Formula; System; Functional; Remark; Result; measured
rutile-type IrO2; -; r2SCAN meta-GGA; -; "a-axis lattice constant 4.488 Å; lattice parameter c 3.161 Å"; a = 4.497, c = 3.142 Å (powder X-ray diffraction)
Si-O bond breaking by HF2⁻ in the water-solvated Si(CH3)3-OSiH3 cluster model of a low-permittivity organosilicate; microsolvated by 3 extra waters, 1 mol/L etchant, associative route; ωB97M-V/SMD//B3LYP-D4; "this method missed its lab check; in ωB97M-V/SMD it lies below a neighboring minimum, so is no barrier from that side"; free energy of the second transition state (Si–O bond breaking and hydrogen transfer) with respect to the isolated reactants at 25 °C 72.3 kJ/mol; -